When NaNbO3 (Pbcm) is measured, the optical gap is 3.5 eV (at an unstated temperature, by electron energy-loss spectroscopy, on a polycrystal). NaNbO₃ (R3c) was studied in HSE06, where its calculated bandgap equals 4.31 eV. ordered InAs₀.₂₅Sb₀.₇₅ (P-4m2) was studied in PBEsol, where its G_H equals 20.85 GPa, its Young's modulus E in the Hill approximation equals 54.27 GPa, its single-crystal elastic constant C11 equals 76.91 GPa, its single-crystal elastic constant C12 equals 24.04 GPa, its single-crystal elastic constant C13 equals 36.02 GPa and its single-crystal elastic constant C33 equals 63.24 GPa. VFeB₂ (Amm2) (at a pressure of 10 GPa) was studied in r²SCAN, where its a-axis lattice constant equals 2.903 angstrom, its length of lattice vector b equals 2.958 angstrom, its c-axis lattice parameter equals 7.707 angstrom, its theoretical density equals 6.444 g/cm3, its mean nearest-neighbour (NN) spacing equals 1.965 angstrom and its avg. NN distance at the Fe site (7 neighbors) equals 2.177 angstrom. HfZr₂NbN₄ (Pmm2) was studied in LDA, where its cell volume per atom equals 11.1 Å3/atom. Ba2Ag3Ga (Pmm2) was studied in PBEsol, where its electronic density of states near the Fermi level (within about 0.2 eV) equals 0.602 states/eV per atom. Within PET-MAD-S 1.6 (machine-learned potential), La₂Rh (R-3m) (-1.6% equibiaxial strain in (0001)) is found to have a wavenumber of the lowest-lying optical phonon at the Brillouin zone centre (negative if imaginary) of 71.68 cm⁻¹. Ir₇Ga (Fm-3m) was studied in HSE06, where its electronic density of states near the Fermi level (within about 0.2 eV) equals 0.502 states/eV per atom. Cs3PS3 (R3m) (+0.75% uniaxial strain along [1-100]) was studied in LDA, where its cell volume per atom equals 30.5 Å3/atom. Within sX-LDA, ordered Sc₀.₅In₀.₅N (P-4m2) (+1.5% [001] uniaxial strain, lateral dimensions fixed) is found to have a calculated bandgap of 1.79 eV. Within PBEsol, TiTa2Al4 (I4/mmm) (remark: without LO-TO splitting) is found to have a highest optical phonon frequency at Γ of 442 cm⁻¹. Within r²SCAN, PbCdSn₂Se₄ (P2/m) (+1.5% [100] uniaxial strain) (remark: without LO-TO splitting) is found to have a highest optical phonon frequency at Γ of 153 cm⁻¹. Within HSE06, Cd5S3Se2 (I-4m2) is found to have a calculated smallest valence-to-conduction band gap at the same k-point of 1.742 eV.